Calculated properties

[MACE-MPA-0 (machine-learned potential)] Al4As5Ga (I-4m2): bulk modulus = 81 GPa
[PBEsol] Eu2O2Se (P-3m1): density of states within about 0.2 eV of the Fermi level = 1.934 states/eV per atom, spin polarisation near the Fermi level = 98.61 %, largest spin moment on one atom = 6.136 μB
[PBEsol] Ti3Au2NiInAl2 (Amm2), on the lattice of Ti3Ir2NiInAl2: density of states within about 0.2 eV of the Fermi level = 0.763 states/eV per atom
[PBEsol] Al5CuRh2 (Pm): calculated band gap = 0.0 eV
[PBEsol] InMgNi2 (P6_3/mmc): elastic Debye temperature = 349.7 K
[r²SCAN] Ba4O12PbZr3 (Im-3m), -0.8% uniaxial strain along [111]: volume = 15 Å³/atom
[HSE06] AlGaS8W2 (Cm): highest zone-centre vibration of the computed cell = 476.1 cm⁻¹, energy of mixing from WAlS4 and WGaS4 in the C2/m structure = 0.226 meV/atom
[r2SCAN+rVV10] Al2In4PSb5 (P3m1): calculated band gap = 0.0 eV
[r²SCAN] Be2Cd2S3Se (R3m), -1.5% uniaxial strain along [1-100], other dimensions held (remark: without LO-TO splitting): highest zone-center phonon frequency = 620 cm-1
[rMS-RPBEl] C2CuGaNb4 (P-6m2) (remark: doubtful: it includes the strain energy of another functional's geometry): formation energy = -0.4 eV/atom
[r²SCAN] M-type lutetium tantalate (C2/c), -1% uniaxial strain along [001]: lowest optical phonon at the zone centre (negative if imaginary) = 103.7 cm⁻¹, mean electronic relative permittivity = 4.407, long-wavelength refractive index (mean over directions) = 2.099; vs expt.: unstrained LuTaO4 (M'-type fergusonite, P2/a, P2/c): electronic permittivity 4.18 (ceramic, 300 K, infrared reflectivity fit)
[PET-OMAD-S (machine-learned potential)] rhombohedral nickel carbide, +1% biaxial strain in the (10-10) plane: lowest optical phonon at the zone centre (negative if imaginary) = 136.1 cm⁻¹